Computed values

compound  symmetry  case  method  result  observed
InBrF<sub>2</sub>  C2/m, no. 12  -  optB86b-vdW  mass density 4.60 g/cm³; energy relative to the most stable decomposition products 46 meV atom⁻¹  -
bismuth gallium aluminum telluride (BiGaAlTe<sub>2</sub>)  P3m1, no. 156  temperature: 300  Boltzmann equation in PET-MAD (on a structure that the potential relaxed and DFT didn't)  phonon MFP at 50% of cumulative κ<sub>L</sub> at 300 K from the Boltzmann transport equation with an MLIP 48.3 nm  -
ZrSi2-type HfSi<sub>2</sub>  -  -  r²SCAN  resistivity ρ at 300 K 16.8 uOhm cm  resistivity = 45 μΩ cm
radium beryllium nitride (RaBe<sub>2</sub>N<sub>2</sub>)  I4/mcm, no. 140  temperature: 300  r²SCAN  r2SCAN-BTE phonon thermal conductivity at 300 K, maximised over all directions 13.39 W/(m·K); lattice thermal conductivity along the least conductive direction at 300 K (r2SCAN) 4.54 W/(m·K); κ<sub>L</sub>,max/κ<sub>L</sub>,min (r2SCAN, 300 K) 2.9; Tr(κ<sub>L</sub>)/3 of the isotopically pure material at 300 K (BTE, r2SCAN functional) 10.47 W/(m·K); ⟨Γ/ω⟩ (phonon BTE, r2SCAN, 300 K) 2.3 %; wave-like tunneling fraction of the lattice thermal conductivity at 300 K from the Boltzmann transport equation with r2SCAN 3 %  -
ferroelectric LiTaO<sub>3</sub>  R3c, no. 161  -  r²SCAN  enthalpy of formation -2.95 eV atom⁻¹  formation enthalpy = -1416 kJ/mol (rhombohedral, powder, 298 K, oxide melt solution calorimetry with thermochemical cycle)
intermetallic LiFeIr<sub>2</sub>  P4/mmm, no. 123  -  r²SCAN  magnetic moment per atom 0.00 Bohr magnetons per atom  -
ordered BSe<sub>0.5</sub>S<sub>0.5</sub>  R3m, no. 160  -  r²SCAN  enthalpy of formation -0.32 eV atom⁻¹  -
InGeCl<sub>3</sub>  R3m, no. 160  -  r2SCAN+rVV10  average volume per atom 30.4 Å³/atom  -
lithium vanadium fluoride (Li<sub>3</sub>VF<sub>6</sub>)  C2/m, no. 12  -  r2SCAN+U  enthalpy of formation -3.17 eV atom⁻¹  -
PdZrSe<sub>2</sub>S<sub>2</sub>  R-3m, no. 166  no spin  r2SCAN+rVV10  bulk elastic modulus 38 GPa  -
rutile-type ZnF<sub>2</sub>  -  -  r2SCAN+rVV10  magnetic moment per atom 0.00 Bohr magnetons per atom  -
cesium silver vanadium oxide (CsAg<sub>2</sub>VO<sub>4</sub>)  I-42m, no. 121  -  r²SCAN  average volume per atom 16.7 Å³/atom  -
Ni3In2Se2  R-3m  -  GGA-PBEsol  resistivity ρ at 300 K 37.8 uOhm cm  -
sodium strontium tin phosphide (NaSrSn<sub>2</sub>P<sub>2</sub>)  P4mm, no. 99  -  r2SCAN+rVV10  enthalpy of formation -0.50 eV atom⁻¹  -
strontium ruthenium phosphide (SrRuP)  P4/nmm, no. 129  -  r2SCAN+rVV10  mass density 5.06 g/cm³; energy relative to the most stable decomposition products 25 meV atom⁻¹; cohesive energy per atom 5.00 eV atom⁻¹; density of states at the Fermi energy 0.57 per eV per atom  -
KGeTe  Cmcm, no. 63  -  r²SCAN  average volume per atom 37.5 Å³/atom  -